Relaxed structures from a DFT study of Y on Bi's site in SrBi2Ta2O9 (Cmc21)

They can include metastable forms and reference structures, such as a clean host or a free molecule. Learned potentials proposed many of the starting structures, and made any amorphous part.

A periodic cell (Bi35O162Sr18Ta36Y, charge +2), relaxed in r2SCAN:
252
Lattice="12.5713 8.3291 0 12.5713 -8.3291 0 0 0 -16.6749" pbc="T T T"
Y 4.953 1.799 -16.364
Bi 7.838 -1.634 -16.314
Bi 17.622 -1.214 -16.329
O 6.208 -0.123 -16.307
Bi 20.107 1.554 -16.292
Bi 7.557 4.335 -16.274
Bi 17.625 4.329 -16.286
O 10.453 -2.683 -15.55
O 2.125 0.082 -15.57
O 14.68 -2.7 -15.509
O 23.051 0.079 -15.519
O 10.428 2.864 -15.533
O 14.713 2.854 -15.517
O 10.868 -5.498 -15.396
O 14.257 -5.497 -15.401
O 14.274 0.046 -15.388
O 10.864 0.065 -15.397
O 10.88 5.608 -15.4
O 14.253 5.603 -15.394
O 6.413 -2.74 -15.109
O 18.83 -2.693 -15.081
O 18.89 0.08 -15.112
O 18.839 2.827 -15.066
O 6.347 2.888 -15.073
O 8.592 -1.057 -14.272
O 3.979 1.701 -14.3
O 12.599 -7.178 -14.079
O 12.529 -1.634 -14.073
O 16.531 -1.02 -14.082
O 21.201 1.739 -14.089
O 12.578 3.906 -14.089
O 8.631 4.568 -14.094
O 16.529 4.571 -14.106
Ta 10.483 -6.936 -14.007
Sr 12.59 -4.169 -13.971
Ta 10.489 -1.385 -14.005
Ta 14.699 -1.374 -14.005
Ta 2.132 1.393 -14.036
Sr 12.568 1.39 -13.996
Ta 10.475 4.18 -14.013
Ta 14.662 4.173 -14.011
Sr 12.574 6.957 -13.992
Bi 7.57 -4.382 -13.477
Bi 17.697 -4.304 -13.546
Bi 20.134 -1.547 -13.515
Bi 17.629 1.212 -13.531
Bi 4.973 -1.647 -13.417
Bi 7.645 1.295 -13.322
O 10.41 -2.87 -12.754
O 2.157 -0.091 -12.777
O 10.438 2.69 -12.762
O 14.681 -2.85 -12.732
O 23.063 -0.089 -12.74
O 14.683 2.694 -12.735
O 10.873 -5.613 -12.62
O 14.363 -5.615 -12.628
O 10.795 -0.066 -12.618
O 14.258 -0.053 -12.616
O 10.893 5.497 -12.613
O 14.27 5.493 -12.624
O 6.29 -0.1 -12.433
O 6.294 -2.916 -12.298
O 18.873 -2.861 -12.32
O 18.884 -0.096 -12.323
O 6.356 2.719 -12.277
O 18.844 2.66 -12.293
O 3.963 -1.782 -11.419
O 8.604 1.093 -11.367
O 8.629 -4.572 -11.304
O 12.569 -3.942 -11.33
O 21.203 -1.745 -11.322
O 16.529 1.009 -11.301
O 12.53 1.629 -11.327
O 12.618 7.191 -11.306
Sr 12.589 -6.933 -11.22
O 16.551 -4.522 -11.235
Ta 10.482 -4.183 -11.226
Ta 14.707 -4.178 -11.227
Sr 12.572 -1.413 -11.204
Ta 10.522 1.401 -11.211
Ta 14.699 1.366 -11.232
Sr 12.593 4.163 -11.201
Ta 10.473 6.926 -11.229
Ta 14.654 6.94 -11.236
Bi 7.52 -1.252 -10.68
Bi 17.614 -1.232 -10.739
Bi 20.13 1.533 -10.726
Bi 5 1.6 -10.669
Bi 7.557 4.336 -10.7
Bi 17.614 4.273 -10.704
O 10.475 -2.691 -9.974
O 14.658 -2.692 -9.959
O 2.164 0.09 -9.983
O 23.061 0.081 -9.965
O 14.665 2.848 -9.964
O 10.451 2.876 -9.966
O 10.884 -5.501 -9.832
O 14.266 -5.497 -9.845
O 10.837 0.067 -9.837
O 14.246 0.06 -9.844
O 10.892 5.614 -9.839
O 14.319 5.613 -9.842
O 6.3 -2.707 -9.534
O 18.844 -2.683 -9.531
O 6.252 0.085 -9.542
O 18.876 0.078 -9.538
O 18.859 2.842 -9.525
O 6.316 2.874 -9.505
O 8.606 -1.047 -8.573
O 16.514 -0.996 -8.564
O 3.958 1.785 -8.573
O 12.602 -7.191 -8.529
Ta 10.482 -6.928 -8.45
O 12.558 -1.617 -8.518
Ta 14.668 -1.373 -8.453
O 21.204 1.75 -8.533
O 12.577 3.928 -8.529
O 16.535 4.511 -8.522
O 8.635 4.564 -8.531
Ta 14.665 -6.925 -8.448
Sr 12.583 -4.149 -8.429
Ta 10.467 -1.385 -8.443
Sr 12.576 1.395 -8.406
Ta 10.484 4.187 -8.439
Ta 14.679 4.171 -8.444
Sr 12.586 6.948 -8.422
Bi 20.117 -1.551 -7.957
Bi 17.599 1.201 -7.965
Bi 7.564 -4.348 -7.944
Bi 17.603 -4.329 -7.936
Bi 5.023 -1.57 -7.915
Bi 7.522 1.208 -7.91
O 10.452 -2.867 -7.188
O 14.691 -2.853 -7.182
O 2.139 -0.087 -7.195
O 23.055 -0.084 -7.183
O 10.467 2.696 -7.187
O 14.68 2.691 -7.178
O 10.893 -5.611 -7.061
O 14.29 -5.604 -7.061
O 10.847 -0.055 -7.059
O 14.271 -0.054 -7.058
O 10.891 5.502 -7.053
O 14.276 5.497 -7.062
O 6.301 -2.899 -6.761
O 18.851 -2.861 -6.755
O 18.873 -0.088 -6.758
O 6.252 -0.097 -6.718
O 6.297 2.683 -6.739
O 18.84 2.685 -6.75
O 8.63 -4.57 -5.773
O 3.958 -1.789 -5.775
O 21.201 -1.767 -5.768
O 16.526 0.992 -5.768
O 16.529 -4.55 -5.739
Ta 10.477 -4.18 -5.668
Ta 14.679 -4.171 -5.665
O 12.576 -3.917 -5.738
O 8.611 1.02 -5.749
Ta 10.467 1.379 -5.666
Ta 14.678 1.371 -5.668
O 12.572 1.625 -5.731
Ta 10.478 6.93 -5.673
Ta 14.678 6.931 -5.668
O 12.589 7.189 -5.73
Sr 12.582 -6.945 -5.646
Sr 12.571 -1.393 -5.647
Sr 12.581 4.152 -5.649
Bi 17.596 -1.204 -5.17
Bi 20.12 1.536 -5.19
Bi 17.621 4.299 -5.247
Bi 7.557 4.353 -5.196
Bi 7.529 -1.181 -5.071
Bi 5.029 1.57 -5.125
O 10.443 -2.693 -4.407
O 14.704 -2.691 -4.401
O 2.146 0.095 -4.412
O 23.025 0.083 -4.404
O 10.449 2.865 -4.41
O 14.719 2.862 -4.405
O 10.879 -5.497 -4.277
O 14.272 -5.497 -4.28
O 10.862 0.055 -4.279
O 14.279 0.058 -4.274
O 10.878 5.608 -4.281
O 14.291 5.61 -4.279
O 6.274 -2.726 -3.987
O 18.853 -2.688 -3.97
O 18.877 0.085 -3.975
O 6.313 2.896 -3.977
O 18.842 2.85 -3.995
O 6.26 0.113 -3.868
O 12.569 -7.185 -2.962
O 12.581 -1.634 -2.981
O 16.528 -1 -2.978
O 21.193 1.78 -2.995
O 12.585 3.911 -2.987
O 8.618 4.54 -2.974
Ta 10.474 -6.934 -2.9
Ta 14.678 -6.922 -2.89
Sr 12.571 -4.154 -2.881
Ta 10.477 -1.374 -2.888
Ta 14.672 -1.372 -2.889
O 8.621 -0.997 -2.941
Sr 12.57 1.389 -2.868
O 3.949 1.819 -2.936
Ta 10.464 4.181 -2.895
Ta 14.641 4.165 -2.889
O 16.512 4.586 -2.904
Sr 12.569 6.953 -2.88
Bi 7.536 -4.361 -2.455
Bi 17.639 -4.245 -2.465
Bi 4.904 -1.72 -2.416
Bi 20.134 -1.536 -2.385
Bi 17.598 1.222 -2.401
Bi 7.564 1.329 -2.35
O 10.475 -2.856 -1.627
O 14.694 -2.856 -1.619
O 2.142 -0.091 -1.64
O 23.024 -0.078 -1.625
O 10.483 2.697 -1.636
O 14.686 2.687 -1.624
O 10.854 -5.606 -1.495
O 14.243 -5.613 -1.496
O 10.909 -0.061 -1.503
O 14.268 -0.059 -1.495
O 10.874 5.499 -1.505
O 14.213 5.49 -1.515
O 6.323 -2.83 -1.217
O 18.831 -2.803 -1.183
O 18.893 -0.056 -1.196
O 18.847 2.709 -1.204
O 6.325 2.801 -1.226
O 5.986 0.108 -1.079
O 3.902 -1.888 -0.266
O 8.642 0.976 -0.323
O 16.489 -4.616 -0.215
O 8.601 -4.436 -0.175
O 12.578 -3.918 -0.183
O 21.192 -1.743 -0.207
O 16.524 0.997 -0.218
O 12.579 1.631 -0.17
O 12.571 7.186 -0.199
Sr 12.567 -6.96 -0.091
Ta 10.477 -4.192 -0.119
Ta 14.637 -4.171 -0.117
Sr 12.572 -1.393 -0.086
Ta 10.47 1.369 -0.118
Ta 14.675 1.371 -0.11
Sr 12.555 4.143 -0.091
Ta 10.473 6.928 -0.116
Ta 14.644 6.907 -0.126

A periodic cell (Bi35O162Sr18Ta36Y, charge +4), relaxed in r2SCAN:
252
Lattice="12.5713 8.3291 0 12.5713 -8.3291 0 0 0 -16.6749" pbc="T T T"
O 5.324 3.05 -16.63
Bi 7.658 4.65 -16.414
Bi 7.479 -1.218 -16.258
Bi 17.552 -1.156 -16.293
Y 4.479 0.773 -16.297
Bi 20.082 1.53 -16.314
Bi 17.621 4.291 -16.278
O 2.224 0.187 -15.631
O 10.48 -2.714 -15.51
O 14.865 -2.721 -15.547
O 23.041 0.074 -15.519
O 10.47 2.853 -15.525
O 14.688 2.873 -15.527
O 10.905 -5.485 -15.416
O 14.242 -5.455 -15.372
O 14.302 0.05 -15.397
O 10.86 0.055 -15.396
O 10.9 5.608 -15.415
O 14.304 5.642 -15.379
O 18.833 -2.686 -15.154
O 6.303 -2.73 -15.074
O 6.193 0.069 -15.091
O 18.866 0.096 -15.099
O 18.818 2.85 -15.114
O 3.948 1.703 -14.259
O 8.626 4.58 -14.203
O 12.6 -7.207 -14.113
O 12.609 -1.65 -14.134
O 8.623 -1.02 -14.088
O 16.544 -0.997 -14.104
O 21.205 1.768 -14.134
O 12.575 3.937 -14.087
O 16.526 4.518 -14.067
Ta 10.472 -6.926 -14.014
Ta 14.663 -6.923 -13.992
Ta 10.489 -1.38 -14.015
Ta 14.69 -1.378 -14.006
Sr 12.578 1.4 -13.997
Ta 10.467 4.175 -14.018
Ta 14.672 4.162 -13.987
Sr 12.548 -4.154 -13.949
Sr 12.557 6.93 -13.944
Bi 7.531 -4.348 -13.526
Bi 5 -1.633 -13.453
Bi 20.072 -1.557 -13.5
Bi 17.579 1.217 -13.495
Bi 7.572 1.087 -13.445
Bi 17.479 -4.301 -13.315
O 14.71 -2.879 -12.768
O 2.128 -0.116 -12.781
O 10.496 -2.851 -12.727
O 23.035 -0.064 -12.735
O 10.444 2.704 -12.749
O 14.674 2.674 -12.744
O 10.888 -5.604 -12.623
O 14.316 -5.626 -12.603
O 10.903 -0.064 -12.636
O 14.289 -0.075 -12.61
O 10.847 5.501 -12.625
O 14.275 5.483 -12.603
O 6.273 2.648 -12.435
O 6.305 -2.907 -12.289
O 18.781 -2.854 -12.304
O 6.277 -0.153 -12.277
O 18.856 -0.088 -12.305
O 18.846 2.669 -12.324
O 16.534 -4.488 -11.378
O 8.629 0.968 -11.418
O 8.615 -4.54 -11.317
O 12.613 -3.923 -11.307
O 3.949 -1.784 -11.303
O 21.173 -1.768 -11.329
O 16.522 1.018 -11.303
O 12.554 1.621 -11.309
O 12.567 7.171 -11.305
Sr 12.568 -6.964 -11.19
Ta 10.445 -4.184 -11.224
Ta 14.616 -4.155 -11.203
Sr 12.562 -1.388 -11.195
Ta 10.492 1.375 -11.238
Ta 14.672 1.369 -11.218
Sr 12.56 4.158 -11.204
Ta 10.458 6.927 -11.228
Ta 14.665 6.922 -11.222
Bi 7.552 -1.284 -10.703
Bi 17.58 -1.213 -10.718
Bi 5.048 1.496 -10.698
Bi 20.112 1.536 -10.749
Bi 17.59 4.301 -10.724
Bi 7.569 4.35 -10.696
O 10.468 -2.713 -9.95
O 14.707 -2.677 -9.967
O 2.107 0.097 -9.986
O 23.028 0.072 -9.951
O 10.43 2.838 -9.963
O 14.67 2.859 -9.964
O 10.887 -5.501 -9.848
O 14.307 -5.483 -9.827
O 10.846 0.048 -9.845
O 14.262 0.057 -9.829
O 10.856 5.599 -9.847
O 14.27 5.61 -9.826
O 6.308 2.859 -9.569
O 6.291 -2.715 -9.523
O 18.84 -2.683 -9.531
O 6.285 0.07 -9.532
O 18.876 0.084 -9.536
O 18.844 2.844 -9.541
O 3.968 1.733 -8.564
O 21.193 1.781 -8.552
O 8.61 4.537 -8.585
O 12.579 -7.173 -8.516
O 12.569 -1.636 -8.523
O 8.619 -1.024 -8.53
O 16.517 -0.991 -8.523
O 12.549 3.92 -8.523
O 16.52 4.529 -8.523
Ta 10.468 -6.927 -8.448
Sr 12.562 -4.163 -8.402
Ta 10.476 -1.378 -8.441
Ta 14.67 -1.372 -8.438
Ta 2.109 1.388 -8.444
Sr 12.561 1.395 -8.424
Ta 10.474 4.171 -8.448
Ta 14.668 4.172 -8.447
Sr 12.556 6.949 -8.429
Bi 7.557 -4.349 -7.975
Bi 17.63 -4.345 -7.96
Bi 5.017 -1.573 -7.964
Bi 20.115 -1.543 -7.977
Bi 17.606 1.241 -7.999
Bi 7.57 1.206 -7.949
O 14.684 -2.861 -7.179
O 10.444 -2.849 -7.161
O 2.121 -0.097 -7.193
O 23.014 -0.069 -7.165
O 10.444 2.697 -7.167
O 14.675 2.685 -7.179
O 10.858 -5.599 -7.059
O 14.295 -5.611 -7.056
O 10.875 -0.053 -7.057
O 10.837 5.499 -7.063
O 14.258 5.488 -7.056
O 14.256 -0.062 -7.049
O 6.314 -2.855 -6.751
O 18.86 -2.864 -6.779
O 6.293 -0.118 -6.777
O 18.875 -0.068 -6.784
O 6.331 2.691 -6.767
O 18.838 2.698 -6.767
O 8.608 -4.561 -5.761
O 3.949 -1.782 -5.761
O 8.621 0.989 -5.765
O 16.518 0.98 -5.765
Sr 12.559 -6.953 -5.659
O 16.529 -4.544 -5.704
Ta 10.46 -4.174 -5.667
Ta 14.673 -4.181 -5.671
O 12.552 -3.922 -5.733
O 21.182 -1.786 -5.726
Ta 10.47 1.37 -5.663
Ta 14.658 1.36 -5.677
O 12.572 1.62 -5.726
Sr 12.559 4.152 -5.654
Ta 10.469 6.93 -5.666
Ta 14.669 6.916 -5.679
O 12.556 7.174 -5.75
Sr 12.569 -1.403 -5.639
Bi 7.523 -1.242 -5.272
Bi 17.561 -1.142 -5.274
Bi 5.023 1.568 -5.167
Bi 20.13 1.584 -5.203
Bi 17.591 4.311 -5.231
Bi 7.589 4.357 -5.241
O 10.417 -2.703 -4.364
O 14.659 -2.708 -4.388
O 2.07 0.07 -4.41
O 23.025 0.07 -4.374
O 10.471 2.846 -4.382
O 14.696 2.849 -4.406
O 10.856 -5.506 -4.278
O 14.231 -5.497 -4.291
O 10.869 0.034 -4.272
O 14.275 0.042 -4.271
O 10.887 5.598 -4.285
O 14.271 5.603 -4.279
O 6.31 -2.722 -4.004
O 18.831 -2.687 -4.034
O 6.272 0.037 -4
O 18.868 0.07 -4.001
O 6.289 2.92 -3.979
O 18.828 2.851 -3.992
O 3.932 1.779 -3.107
O 16.54 -1.02 -3.023
O 21.181 1.768 -2.978
O 16.529 4.539 -3.018
O 8.63 4.585 -2.999
O 12.558 -7.169 -2.935
Ta 10.462 -6.919 -2.89
Ta 14.67 -6.923 -2.921
Sr 12.548 -4.159 -2.921
O 12.566 -1.648 -2.905
Ta 10.49 -1.373 -2.872
Ta 14.703 -1.38 -2.884
O 8.619 -0.911 -2.859
Sr 12.576 1.401 -2.87
O 12.6 3.939 -2.932
Ta 10.458 4.189 -2.896
Ta 14.674 4.151 -2.924
Sr 12.578 6.958 -2.914
Bi 17.598 -4.141 -2.708
Bi 5.008 -1.627 -2.506
Bi 20.062 -1.446 -2.545
Bi 7.481 -4.327 -2.446
Bi 7.55 1.02 -2.376
Bi 17.576 1.242 -2.405
O 14.845 -2.884 -1.617
O 10.454 -2.848 -1.587
O 23.018 -0.062 -1.595
O 2.159 -0.043 -1.626
O 10.459 2.715 -1.608
O 14.702 2.696 -1.625
O 10.869 -5.567 -1.486
O 14.282 -5.59 -1.502
O 14.301 -0.064 -1.497
O 10.894 -0.032 -1.501
O 10.891 5.519 -1.502
O 14.351 5.515 -1.49
O 18.832 -2.795 -1.321
O 6.253 -2.859 -1.222
O 6.131 -0.072 -1.188
O 18.878 -0.045 -1.223
O 18.801 2.717 -1.197
O 6.091 2.832 -1.187
O 16.492 -5.35 -0.363
O 12.66 -3.848 -0.187
O 21.196 -1.794 -0.169
O 8.615 0.966 -0.24
O 16.538 1.02 -0.211
O 12.587 1.611 -0.178
O 12.592 7.209 -0.177
Sr 12.566 -6.951 -0.103
O 8.557 -4.509 -0.142
Ta 10.364 -4.186 -0.108
Ta 14.515 -4.157 -0.112
O 3.986 -1.479 -0.112
Sr 12.552 -1.323 -0.089
Ta 10.454 1.381 -0.118
Ta 14.675 1.383 -0.111
Sr 12.576 4.125 -0.101
Ta 10.524 6.938 -0.116
Ta 14.641 6.894 -0.13

A periodic cell (Bi35O162Sr18Ta36Y, charge +3, atomic moments summing to 0.9 μB), relaxed in r2SCAN with forces of up to 0.14 eV/Å left:
252
Lattice="12.5713 8.3291 0 12.5713 -8.3291 0 0 0 -16.6749" pbc="T T T"
O 6.154 2.627 -16.436
Bi 7.756 4.629 -16.359
Bi 7.473 -1.238 -16.267
Bi 17.58 -1.212 -16.27
Y 4.53 0.909 -16.344
Bi 20.116 1.512 -16.305
Bi 17.647 4.242 -16.292
O 2.245 0.219 -15.668
O 14.737 -2.693 -15.562
O 10.425 -2.71 -15.513
O 23.052 0.081 -15.515
O 10.448 2.843 -15.527
O 14.695 2.871 -15.537
O 10.876 -5.507 -15.392
O 14.22 -5.462 -15.374
O 10.871 0.044 -15.396
O 14.276 0.058 -15.391
O 10.882 5.6 -15.416
O 14.356 5.652 -15.373
O 6.3 -2.76 -15.073
O 18.875 -2.714 -15.135
O 6.143 0.022 -15.108
O 18.871 0.072 -15.086
O 18.838 2.827 -15.113
O 3.957 1.741 -14.296
O 8.634 4.568 -14.168
O 12.612 -7.223 -14.102
O 12.572 -1.647 -14.104
O 8.609 -0.999 -14.081
O 16.531 -1.028 -14.115
O 21.195 1.738 -14.117
O 12.572 3.938 -14.115
Ta 10.466 -6.933 -14.006
Ta 14.668 -6.925 -14.008
Sr 12.557 -4.153 -13.994
Ta 10.476 -1.386 -14.016
Ta 14.673 -1.394 -14.024
Sr 12.576 1.39 -13.994
Ta 10.491 4.164 -14.015
Ta 14.689 4.154 -13.995
O 16.542 4.477 -14.037
Sr 12.564 6.92 -13.958
Bi 7.536 -4.356 -13.515
Bi 5.006 -1.639 -13.475
Bi 20.083 -1.562 -13.484
Bi 7.561 1.085 -13.456
Bi 17.587 1.202 -13.498
Bi 17.482 -4.305 -13.329
O 14.694 -2.885 -12.777
O 2.16 -0.13 -12.805
O 10.47 2.696 -12.75
O 10.469 -2.862 -12.731
O 23.038 -0.083 -12.736
O 14.649 2.668 -12.749
O 10.894 -5.614 -12.621
O 14.325 -5.635 -12.61
O 10.886 -0.066 -12.63
O 14.278 -0.079 -12.613
O 10.861 5.491 -12.622
O 14.27 5.471 -12.61
O 6.266 2.647 -12.418
O 6.316 -2.906 -12.289
O 18.783 -2.853 -12.294
O 6.263 -0.156 -12.286
O 18.855 -0.096 -12.294
O 18.842 2.661 -12.327
O 16.529 -4.479 -11.381
O 8.618 0.989 -11.443
O 8.616 -4.554 -11.324
O 12.61 -3.928 -11.321
O 3.948 -1.803 -11.308
O 21.183 -1.781 -11.32
O 16.517 1.018 -11.315
O 12.544 1.608 -11.299
O 12.577 7.173 -11.313
Sr 12.57 -6.968 -11.201
Ta 10.446 -4.192 -11.232
Ta 14.614 -4.16 -11.21
Sr 12.554 -1.391 -11.207
Ta 10.485 1.367 -11.238
Ta 14.669 1.358 -11.229
Sr 12.57 4.145 -11.206
Ta 10.466 6.916 -11.229
Ta 14.668 6.917 -11.235
Bi 7.533 -1.287 -10.703
Bi 17.585 -1.231 -10.708
Bi 5.042 1.498 -10.684
Bi 20.101 1.522 -10.741
Bi 7.557 4.339 -10.68
Bi 17.587 4.296 -10.728
O 10.464 -2.72 -9.958
O 14.698 -2.677 -9.977
O 2.116 0.1 -10.006
O 23.031 0.065 -9.956
O 10.42 2.838 -9.967
O 14.664 2.853 -9.972
O 10.888 -5.507 -9.851
O 14.303 -5.487 -9.833
O 10.824 0.042 -9.845
O 14.26 0.053 -9.832
O 10.872 5.594 -9.847
O 14.271 5.609 -9.831
O 6.288 -2.722 -9.531
O 18.83 -2.693 -9.52
O 6.274 0.064 -9.534
O 18.872 0.075 -9.526
O 6.304 2.849 -9.539
O 18.837 2.836 -9.542
O 3.961 1.727 -8.557
O 21.195 1.77 -8.559
O 8.61 4.539 -8.586
O 12.58 -7.186 -8.529
O 12.561 -1.633 -8.527
O 8.606 -1.036 -8.516
O 16.511 -1.004 -8.522
Ta 23.039 1.392 -8.453
O 12.548 3.909 -8.532
Ta 10.472 4.165 -8.45
Ta 14.663 4.167 -8.453
O 16.516 4.519 -8.534
Sr 12.556 -4.165 -8.411
Ta 10.462 -1.388 -8.444
Ta 14.663 -1.377 -8.444
Ta 2.1 1.38 -8.448
Sr 12.554 1.386 -8.429
Sr 12.56 6.938 -8.424
Bi 7.553 -4.366 -7.972
Bi 5 -1.592 -7.955
Bi 17.598 1.221 -7.978
Bi 17.598 -4.369 -7.922
Bi 20.103 -1.576 -7.948
Bi 7.54 1.193 -7.919
O 10.448 -2.864 -7.175
O 14.674 -2.876 -7.199
O 2.116 -0.115 -7.213
O 23.019 -0.084 -7.175
O 10.439 2.691 -7.178
O 14.671 2.677 -7.189
O 10.863 -5.61 -7.066
O 14.282 -5.622 -7.062
O 10.861 -0.06 -7.061
O 10.846 5.492 -7.066
O 14.253 5.477 -7.058
O 14.256 -0.068 -7.05
O 6.313 -2.868 -6.757
O 18.829 -2.879 -6.753
O 6.261 -0.132 -6.763
O 18.863 -0.091 -6.766
O 18.839 2.68 -6.767
O 6.291 2.658 -6.714
O 8.606 -4.569 -5.777
O 3.943 -1.802 -5.783
O 8.612 0.996 -5.763
O 16.511 0.99 -5.758
Sr 12.554 -6.96 -5.66
O 16.514 -4.554 -5.733
Ta 10.453 -4.185 -5.67
Ta 14.657 -4.18 -5.676
O 12.555 -3.93 -5.738
O 21.178 -1.814 -5.726
Ta 10.464 1.367 -5.667
Ta 14.656 1.361 -5.681
O 12.563 1.62 -5.743
Sr 12.561 4.149 -5.651
Ta 10.456 6.916 -5.666
Ta 14.668 6.916 -5.676
O 12.563 7.174 -5.735
Sr 12.558 -1.405 -5.65
Bi 7.511 -1.277 -5.282
Bi 17.561 -1.183 -5.246
Bi 20.119 1.562 -5.178
Bi 7.518 4.331 -5.151
Bi 17.603 4.288 -5.204
Bi 5.006 1.58 -5.091
O 10.408 -2.699 -4.397
O 14.674 -2.688 -4.42
O 2.13 0.091 -4.438
O 22.981 0.062 -4.399
O 10.471 2.848 -4.39
O 14.675 2.853 -4.411
O 10.842 -5.507 -4.283
O 14.253 -5.494 -4.289
O 10.86 0.043 -4.279
O 14.257 0.048 -4.275
O 10.888 5.593 -4.284
O 14.279 5.606 -4.27
O 6.314 -2.721 -4.013
O 18.78 -2.681 -3.992
O 6.284 0.034 -4.002
O 18.86 0.057 -3.989
O 18.832 2.836 -3.977
O 6.236 2.908 -3.869
O 12.539 -7.204 -3.021
O 12.544 -1.655 -2.955
O 16.523 -1.022 -2.987
O 21.17 1.752 -2.972
O 16.537 4.515 -3.017
O 8.628 4.581 -3.007
Ta 14.629 -6.926 -2.911
Sr 12.551 -4.169 -2.874
Ta 10.508 -1.393 -2.881
Ta 14.682 -1.38 -2.894
O 8.623 -0.943 -2.884
Sr 12.57 1.404 -2.871
Ta 23.032 1.396 -2.898
O 3.918 1.792 -2.929
O 12.594 3.946 -2.922
Ta 14.682 4.148 -2.916
Ta 10.459 4.178 -2.894
Sr 12.574 6.938 -2.898
Bi 17.493 -4.207 -2.469
Bi 5.028 -1.627 -2.487
Bi 20.04 -1.494 -2.525
Bi 7.539 -4.367 -2.388
Bi 7.619 0.976 -2.418
Bi 17.572 1.208 -2.394
O 14.72 -2.89 -1.658
O 2.065 -0.079 -1.667
O 10.421 -2.866 -1.622
O 23.047 -0.082 -1.614
O 10.451 2.697 -1.622
O 14.703 2.681 -1.632
O 10.863 -5.617 -1.505
O 14.173 -5.63 -1.52
O 10.914 -0.055 -1.508
O 14.267 -0.071 -1.5
O 10.875 5.506 -1.493
O 14.367 5.5 -1.478
O 18.849 -2.881 -1.265
O 6.261 -2.887 -1.206
O 6.187 -0.099 -1.217
O 18.86 -0.092 -1.216
O 18.809 2.685 -1.176
O 6.28 2.647 -1.109
O 16.433 -4.788 -0.336
O 8.643 0.915 -0.261
O 8.613 -4.583 -0.215
O 12.554 -3.908 -0.2
O 4.003 -1.4 -0.178
O 16.522 0.988 -0.208
O 12.579 1.628 -0.181
Sr 12.557 -6.941 -0.084
Ta 10.462 -4.189 -0.112
Ta 14.658 -4.213 -0.126
O 21.195 -1.737 -0.142
Sr 12.578 -1.404 -0.084
Ta 10.475 1.361 -0.119
Ta 14.667 1.368 -0.114
Sr 12.588 4.136 -0.098
Ta 10.52 6.945 -0.114
Ta 14.663 6.912 -0.134
O 12.6 7.191 -0.145

A periodic cell (Bi15O72Sr8Ta16Y, charge +4), relaxed in r2SCAN with forces of up to 0.16 eV/Å left:
112
Lattice="0 0 -11.1166 0 11.1055 -5.5583 12.5713 -2.7764 0" pbc="T T T"
O 10.478 8.388 -15.509
O 1.698 8.406 -15.418
O 6.168 8.847 -15.179
O 0.08 6.694 -14.096
O 3.974 7.667 -14.086
Ta 10.459 4.174 -13.997
O 8.618 4.528 -13.998
Sr 12.527 6.938 -14.018
Ta 2.05 6.991 -14.008
Bi 5.017 4.04 -13.54
Bi 7.657 6.656 -13.425
Bi 5.098 9.444 -13.368
O 2.237 5.471 -12.788
O 10.428 8.261 -12.752
O 10.53 2.699 -12.721
O 1.685 2.704 -12.633
O 10.916 5.51 -12.641
O 1.67 8.252 -12.605
O 6.29 2.711 -12.365
O 6.282 5.443 -12.262
O 6.361 8.166 -12.287
O 3.978 9.432 -11.57
O 3.945 3.608 -11.398
Sr 12.561 -1.402 -11.254
O 8.642 0.945 -11.323
O 0.075 4.391 -11.278
O 8.634 6.504 -11.319
Ta 2.036 9.741 -11.259
O 0.037 9.993 -11.294
Ta 10.479 1.358 -11.228
Ta 2.108 4.17 -11.25
Sr 0.004 6.922 -11.198
Ta 10.465 6.937 -11.241
Bi 7.667 -1.353 -11.049
Y 4.959 1.653 -10.918
Bi 7.524 4.191 -10.712
Bi 5.057 6.996 -10.705
O 2.104 0.149 -10.088
O 10.468 2.824 -9.953
O 2.239 5.651 -10
O 10.43 8.394 -9.959
O 10.916 0.02 -9.862
O 10.894 5.599 -9.867
O 1.816 8.412 -9.866
O 1.821 2.839 -9.818
O 6.282 2.761 -9.542
O 6.234 5.538 -9.516
O 6.298 8.365 -9.54
O 4.719 0.159 -9.091
O 8.558 -0.972 -8.69
O 4.071 1.343 -8.572
O 0.05 6.702 -8.585
Ta 10.359 -1.353 -8.484
O 0.026 1.155 -8.529
Ta 1.933 1.353 -8.476
Ta 10.487 4.188 -8.474
O 8.629 4.529 -8.54
Ta 2.115 6.95 -8.451
O 3.99 7.372 -8.469
Sr 0.019 4.18 -8.436
Sr 0.006 9.722 -8.446
Bi 5.127 4.001 -7.969
Bi 7.599 6.712 -7.972
Bi 4.953 9.467 -7.957
Bi 7.627 1.28 -7.786
O 2.064 -0.162 -7.302
O 10.513 2.714 -7.187
O 2.135 5.445 -7.214
O 10.501 8.263 -7.173
O 10.839 -0.054 -7.101
O 1.858 2.681 -7.077
O 10.882 5.503 -7.084
O 1.669 8.256 -7.083
O 6.302 -0.167 -6.816
O 6.265 5.461 -6.789
O 6.364 2.702 -6.71
O 6.364 8.273 -6.743
O 3.91 9.281 -5.881
O 8.622 1.083 -5.842
O 8.617 6.623 -5.831
O 12.568 7.167 -5.757
Ta 10.523 1.397 -5.684
O 4.016 3.784 -5.706
Ta 2.186 4.173 -5.665
O 0.019 4.36 -5.749
Sr 0.005 6.923 -5.674
Ta 10.486 6.919 -5.683
Ta 2.061 9.711 -5.703
Sr 12.56 -1.343 -5.648
Bi 7.499 4.391 -5.172
Bi 4.992 1.604 -5.088
Bi 4.985 7.248 -5.131
Bi 7.554 -1.255 -5.031
O 2.186 0.129 -4.485
O 10.493 2.836 -4.376
O 2.236 5.686 -4.43
O 10.8 0.036 -4.307
O 1.732 2.856 -4.293
O 10.845 5.569 -4.297
O 6.304 2.917 -3.961
O 6.293 5.772 -3.967
O 6.278 0.103 -3.926
O 0.007 1.153 -3.021
Ta 10.479 -1.38 -2.893
O 8.591 -1.072 -2.878
Ta 2.093 1.417 -2.911
O 3.972 1.795 -2.946
Sr 0.003 4.158 -2.89
Bi 7.51 1.254 -2.36
O 2.118 -0.112 -1.707
O 10.897 -0.043 -1.526
O 6.224 -0.029 -0.969
